{"formula": "Mg2Cd2Te3Se", "sg": "C2", "xc": "DFT (PBEsol)", "mh* (harmonic average over directions) [m0]": 0.297, "isotropic shear modulus μ (Hill approximation) [GPa]": 13.20, "VRH-averaged elastic modulus E [GPa]": 35.73, "maximum phonon frequency at Γ (simulation cell) [1/cm]": 272.1, "energy relative to the composition-weighted average of MgCdSe₂ and MgCdTe₂ in their I4̄2d forms [meV atom⁻¹]": 6.589, "Voigt-Reuss-Hill Poisson ratio ν_VRH": 0.354}
{"formula": "Ga4AlP4As", "sg": "I-4m2", "xc": "r2SCAN meta-GGA", "mh* (harmonic average over directions) [m0]": 0.256}
{"formula": "CaSnZnCdO4", "sg": "Pm", "xc": "DFT (PBEsol)", "mh* (harmonic average over directions) [m0]": 1.096, "maximum phonon frequency at Γ (simulation cell) [1/cm]": 532.7}
{"formula": "cubic CsPbBr3", "sg": "Pm-3m", "xc": "HSE06 hybrid DFT", "mh* (harmonic average over directions) [m0]": 0.174, "lab value": "CsPbBr3 (Pnma): hole mass 0.26 m_e (angle-resolved photoelectron spectroscopy)"}
{"formula": "ZrSn4S10", "sg": "C2/m", "xc": "rVV10", "mh* (harmonic average over directions) [m0]": 0.401, "isotropic shear modulus μ (Hill approximation) [GPa]": 20.01, "VRH-averaged elastic modulus E [GPa]": 50.68, "Voigt-Reuss-Hill Poisson ratio ν_VRH": 0.266}
{"formula": "Ba₃SrPd₄Te₄", "sg": "No. 5", "xc": "DFT (PBEsol)", "remark": "doubtful: the gap is so narrow that the bands may be inverted", "mh* (harmonic average over directions) [m0]": 0.402}
{"formula": "RbSbTe₂", "sg": "No. 160", "xc": "WC", "mh* (harmonic average over directions) [m0]": 0.966}
{"formula": "Cd₄TeSe₂S", "sg": "No. 8", "xc": "mBJ", "mh* (harmonic average over directions) [m0]": 0.481}
{"formula": "Mg₆NiO₈", "sg": "No. 225", "xc": "DFT (PBEsol)", "remark": "doubtful", "mh* (harmonic average over directions) [m0]": 3.802}
{"formula": "TlCrVI6", "sg": "P312", "xc": "r2SCAN meta-GGA", "mh* (harmonic average over directions) [m0]": 2.029, "highest spin moment of any atom [Bohr magnetons]": 3.033}
{"formula": "ThZrTiO6", "sg": "Cm", "xc": "DFT (PBEsol)", "remark": "doubtful", "mh* (harmonic average over directions) [m0]": 1.502}
{"formula": "RbLi₂InCl₆", "sg": "No. 148", "xc": "r2SCAN meta-GGA", "remark": "doubtful", "mh* (harmonic average over directions) [m0]": 1.711}
{"formula": "Cs₄BiSbO₅", "sg": "No. 8", "xc": "DFT (PBEsol)", "remark": "doubtful", "mh* (harmonic average over directions) [m0]": 3.586}
{"formula": "CsTaAsPO₈", "sg": "No. 8", "xc": "mTASK", "remark": "doubtful", "mh* (harmonic average over directions) [m0]": 4.938}
{"formula": "SrMg5S6", "sg": "C2/m", "xc": "DFT (PBEsol)", "mh* (harmonic average over directions) [m0]": 0.499}
{"formula": "Cd₂HgS₂Te", "sg": "No. 44", "xc": "HISS", "remark": "doubtful", "mh* (harmonic average over directions) [m0]": 0.280}
{"formula": "Na₂MnH₆", "sg": "No. 225", "xc": "mTASK", "remark": "doubtful", "mh* (harmonic average over directions) [m0]": 1.388}
{"formula": "In3Ga2P5", "sg": "I-4m2", "xc": "r2SCAN meta-GGA", "mh* (harmonic average over directions) [m0]": 0.203}
{"formula": "Ba₂Lu₂CuAgS₆", "sg": "No. 38", "xc": "PBEsol+U", "mh* (harmonic average over directions) [m0]": 0.521}
{"formula": "K₂O₆ICl", "sg": "No. 6", "xc": "mBJ", "remark": "doubtful", "mh* (harmonic average over directions) [m0]": 1.314}
{"formula": "Ag₂In₂STeSe₂", "sg": "No. 5", "xc": "r2SCAN meta-GGA", "mh* (harmonic average over directions) [m0]": 0.195, "isotropic shear modulus μ (Hill approximation) [GPa]": 14.20, "VRH-averaged elastic modulus E [GPa]": 38.80, "energy relative to the composition-weighted average of Ag₂In₂STe₃ and Ag₂In₂SSe₃ in their C2 forms [meV atom⁻¹]": 3.697, "Voigt-Reuss-Hill Poisson ratio ν_VRH": 0.366, "polycrystalline P-wave velocity [km s⁻¹]": 3.483}
{"formula": "LiBeAs", "sg": "No. 186", "xc": "DFT (PBEsol)", "mh* (harmonic average over directions) [m0]": 0.228, "isotropic shear modulus μ (Hill approximation) [GPa]": 63.47, "VRH-averaged elastic modulus E [GPa]": 147.9, "elastic modulus C11 [GPa]": 165.6, "elastic modulus C12 [GPa]": 44.75}
{"formula": "Ba₂SrCaS₄", "sg": "No. 10", "xc": "HSE06 hybrid DFT", "mh* (harmonic average over directions) [m0]": 0.551}
{"formula": "CsK₂HSe₂O₈", "sg": "No. 8", "xc": "r2SCAN meta-GGA", "remark": "doubtful", "mh* (harmonic average over directions) [m0]": 4.241}
{"formula": "zirconium(IV) sulfide", "sg": "No. 166", "case": "sheet, thickness 1 layer", "xc": "MS2", "mh* (harmonic average over directions) [m0]": 0.284}
{"formula": "NaSbSe2", "sg": "C2/m", "xc": "LAK", "remark": "doubtful", "mh* (harmonic average over directions) [m0]": 0.690}
{"formula": "Rb₂MgSnTe₄", "sg": "No. 121", "xc": "HSE06 hybrid DFT", "mh* (harmonic average over directions) [m0]": 0.716}
{"formula": "Pb2CdSSe2", "sg": "Imm2", "xc": "HSE06 hybrid DFT", "remark": "doubtful", "mh* (harmonic average over directions) [m0]": 0.302}
{"formula": "Al₂SiGeO₆", "sg": "No. 157", "xc": "rSCAN", "mh* (harmonic average over directions) [m0]": 0.781, "energy relative to the composition-weighted average of AlGeO₃ and AlSiO₃ in their P3̄1m forms [meV atom⁻¹]": -12.76}
{"formula": "MgZrIrAl", "sg": "No. 216", "xc": "DFT-LDA", "mh* (harmonic average over directions) [m0]": 0.613}
{"formula": "Y3Al3In2N8", "sg": "P2/m", "xc": "mBEEF", "mh* (harmonic average over directions) [m0]": 0.693}
{"formula": "WSTe", "sg": "R3m", "case": "sheet, 2 layers", "xc": "rVV10", "mh* (harmonic average over directions) [m0]": 0.449}